DFT results

DFT-PBE run on ordered Sn0.25Si0.75C (Amm2, orthorhombic), -0.8% uniaxial deformation along [100] finished: average electron effective mass = 0.30 m₀
PET-MAD-S 1.6 (machine-learned potential) run on Zr2NbCN2 (Immm, orthorhombic) (remark: without LO-TO splitting) finished: highest-frequency Γ mode without LO–TO splitting = 592 1/cm
DFT-PBEsol run on NaCl-type niobium carbide, same cell size and shape as NbN finished: electronic density of states near the Fermi level (within about 0.2 eV) = 0.342 states/eV per atom, avg. Fermi velocity vF = 8.493 10⁵ m/s
DFT-PBEsol run on ZrPdSi2 (Pmn21), +1% uniaxial strain along [001] finished: unit-cell parameter a = 3.991 Å, lattice parameter b = 5.823 Å, c = 5.325 Å, ρ = 6.811 g/cm^3, average distance from each atom to its closest neighbor = 2.557 Å, shortest Si nearest-neighbour distance = 2.488 Å
DFT-PBEsol run on WVN2 (P4/mmm) (remark: doubtful) finished: E_f = -0.58 eV per atom
revPBE+D3(BJ) run on SrSn2As2 (R-3m, rhombohedral), (0001) plane strained biaxially by +1.6% finished: calculated energy gap = 0.00 eV
DFT-PBEsol run on W8CoPtSi2 (P422, tetragonal) finished: ρ = 16.88 g/cm^3, average distance from each atom to its closest neighbor = 2.502 Å, unit-cell parameter a = 5.984 Å, c = 4.894 Å, average nearest-neighbor distance at the 10-coordinate Pt site = 2.574 Å
DFT-PBEsol run on Cs2InBiCl6 (P4/mmm, tetragonal), under +3% shear between [110] and [001] finished: average distance from each atom to its closest neighbor = 2.928 Å, shortest Cl nearest-neighbour distance = 2.708 Å, maximum first-shell bond length around chlorine = 2.821 Å
SCAN run on HfZr2NbSe8 (R3m, rhombohedral), 4 GPa finished: electronic density of states near the Fermi level (within about 0.4 eV) = 0.376 states/eV per atom
DFT-PBE run on ordered TiSi0.5Ge0.5 (P2/m, monoclinic), -3.6% uniaxial deformation along [100] finished: electronic density of states near the Fermi level (within about 0.2 eV) = 0.556 states/eV per atom, energy relative to the unstrained structure = 9.094 meV per atom, uniaxial stress (+ tensile, − compressive) = -5.736 GPa
DFT-PBEsol run on rock-salt tin arsenide finished: mean atomic volume = 23.3 Å³/atom
DFT-PBE run on In6Se7 (P2_1/m, monoclinic), -1% uniaxial deformation along [100] finished: energy relative to the unstrained structure = 0.417 meV per atom, uniaxial stress (+ tensile, − compressive) = -0.483 GPa
DFT-PBEsol run on Ca2MnCuO6 (P4/mmm, tetragonal) finished: E_f = -1.86 eV per atom
GFN1-xTB (tight binding) run on ordered Mo0.5W0.5S2, two-dimensional (2D) nanosheet, uniaxially strained in-plane by +3%, normal to a shortest lattice vector finished: average electron effective mass = 0.46 m₀
DFT-r2SCAN run on Co3NiSi8 (C2/m, monoclinic), -0.5% uniaxial deformation along [010] finished: maximum first-shell bond length around cobalt = 2.313 Å, ⟨ε⊥⟩ = 0.156 %
DFT-PBEsol run on TiVSi2 (Cmmm, orthorhombic) (remark: doubtful: it includes the strain energy of another functional's geometry) finished: E_f = -0.48 eV per atom
DFT (LDA) run on AgGaSeS (I2_12_12_1, orthorhombic) finished: calculated smallest direct gap = 0.510 eV [measured: AgGaSeS (alloy, I-42d): band gap = 2.33 eV (nanostructure, UV-vis absorption edge extrapolation)]
PBE+D3 run on ordered SnSSe0.5Te0.5 (P3m1, trigonal), (0001) plane strained biaxially by +2% finished: electronic density of states near the Fermi level (within about 0.2 eV) = 0.223 states/eV per atom, energy relative to the unstrained structure = 6.197 meV per atom, average in-plane stress (tensile positive) = 1.839 GPa
DFT-PBE run on cadmoselite (cadmium selenide) finished: softest optical mode frequency at q = 0 (negative if unstable) = 34.60 1/cm
GFN1-xTB (tight binding) run on ordered Ga0.5Al0.5As (P3m1, trigonal), (0001) plane strained biaxially by +2% finished: energy relative to the unstrained structure = 7.218 meV per atom, average in-plane stress (tensile positive) = 2.417 GPa
DFT-PBEsol run on cesium silver antimony bromide double perovskite (Fm-3m, cubic), (001) plane strained biaxially by -1% finished: mean atomic volume = 33.7 Å³/atom
DFT-PBEsol run on Mn3Pt3Ni2 (P4mm), on the lattice of Mn3Co3Ni2 finished: electronic density of states near the Fermi level (within about 0.2 eV) = 0.915 states/eV per atom
DFT-r2SCAN run on rhombohedral lanthanum aluminate, (0001) plane strained biaxially by +1% finished: mean atomic volume = 11.0 Å³/atom [measured: unstrained LaAlO3 (R-3c): volume = 11.05 Å³/atom (diffraction)]
DFT-PBEsol run on Pd (Fm-3m) finished: electronic density of states near the Fermi level (within about 0.2 eV) = 2.122 states/eV per atom, avg. Fermi velocity vF = 2.970 10⁵ m/s
SevenNet-0 (machine-learned potential) run on Li2NiIn (F-43m, cubic), (111) plane strained biaxially by +1.2% finished: mean atomic volume = 15.4 Å³/atom
DFT (LDA) run on gold(I) bromide, two-dimensional (2D) nanosheet finished: valence band maximum below the vacuum level = 5.25 eV
r²SCAN+rVV10 run on TiGeSi (Fdd2, orthorhombic), 4.5 GPa finished: electronic density of states near the Fermi level (within about 0.2 eV) = 0.337 states/eV per atom
PET-MAD-S 1.6 (machine-learned potential) run on ZrWC2 (Pmm2, orthorhombic) finished: Hill shear modulus = 137.1 GPa, modulus of elasticity (Hill average) = 349.5 GPa, Hill-averaged Poisson ratio = 0.274, longitudinal sound speed in the polycrystalline material = 6.492 km/s, vt (polycrystal) = 3.621 km/s, θD from elastic constants = 526.2 K
PET-OMat-S (machine-learned potential) run on ordered PtNiGe0.5Si1.5 (Pm, monoclinic) finished: softest optical mode frequency at q = 0 (negative if unstable) = 73.36 1/cm
LAK run on Zr4Fe6AlSb (P-3m1, trigonal), spin-polarized, FM (remark: doubtful: it includes the strain energy of another functional's geometry) finished: E_f = -0.13 eV per atom
PET-MAD-S 1.6 (machine-learned potential) run on NaInH4 (R-3m) finished: elastic stiffness constant C11 = 46.47 GPa, elastic stiffness constant C12 = 40.12 GPa, elastic stiffness constant C13 = 23.90 GPa, elastic stiffness constant C33 = 57.61 GPa, elastic stiffness constant C44 = 28.56 GPa
DFT-PBEsol run on Hf4Ru2BN (P-3m1, trigonal), same cell size and shape as Hf4Mo2BN finished: electronic density of states near the Fermi level (within about 0.2 eV) = 0.741 states/eV per atom